Computed values

According to GGA-PBEsol, cubic Co4 Fe1 Ti3 [Im$\bar{3}$m, #229] has a bulk elastic modulus of 184 GPa.
According to SevenNet-0 (machine-learned potential), BaMnP [P4/nmm] has a bulk elastic modulus of 27 GPa.
At the GGA-PBEsol level, TaWMo2C4 [P3m1] shows an intrinsic resistivity at 300 K of 24 μΩ·cm.
In experiments on B2O3 (amorphous), the formation enthalpy is -1254.5 kJ/mol (298 K). At the DFT-LDA level, β-B$_2$O$_3$ [Cmc2$_1$, #36] (remark: doubtful: it includes the strain energy of another functional's geometry) shows an enthalpy of formation of -2.8 eV/atom.
At the MACE-MPA-0 (machine-learned potential) level, tetragonal Be1 Se5 Zn4 [I$\bar{4}$, #82] shows a bulk elastic modulus of 62 GPa.
According to GGA-PBEsol, tetragonal Hf2 N4 V1 Zr1 [P4mm, #99] (remark: not the ground state) has a bulk elastic modulus of 261 GPa.
In experiments on V3Au (Pm-3m), the volume is 15.57 Å³/atom (diffraction). According to HSE, A15 V$_3$Au [Pm$\bar{3}$n, #223] has a mean atomic volume of 14 Å^3/atom.
According to AM05, orthorhombic Cu2 Ni1 Sc3 [Cmmm, #65] (-1.5% biaxial strain parallel to (001)) has a theoretical electronic band gap of 0.0 eV.
According to revTPSS, Al5As4Sb [R3m] has a hole effective mass (harmonic mean over directions) of 0.286 m_e.
According to MACE-MPA-0 (machine-learned potential), monoclinic O5 S1 Sr1 Ta2 [Cm, #8] (remark: doubtful: the cell and its end members may not have kept one structure) has a ΔE$_{mix}$ vs. P$\bar{3}$1m SrTa$_2$O$_6$ and P$\bar{3}$1m SrTa$_2$S$_6$ of 37.56 meV/atom.
According to rev-vdW-DF2, trigonal Se3 Te1 Ti1 W1 [P3m1, #156] (-3% biaxial strain parallel to (0001)) has an electronic DOS in a window of about ±0.4 eV centered on the Fermi energy of 0.435 states/eV per atom, a strain energy of 19.77 meV/atom and a mean biaxial stress (tension positive) of -4.621 GPa.
According to GGA-PBEsol, trigonal Al3 As1 Ga1 P3 [P3m1, #156] has a theoretical minimum direct band gap of 1.455 eV.
At the r2SCAN+rVV10 level, Ta2CrRuN2 [P4mm] shows a theoretical electronic band gap of 0.0 eV.
According to GGA-PBEsol, tetragonal Ge3 Ni1 Sr1 [I4mm, #107] (remark: without LO-TO splitting) has a highest optical phonon frequency at Γ of 242 1/cm.
At the revTPSS level, MgCd2InPd6Si2 [R3m] shows a theoretical electronic band gap of 0.0 eV.
According to GGA-PBEsol, cubic Mn1 Pb1 [P2$_1$3, #198] has a mean atomic volume of 19 Å^3/atom.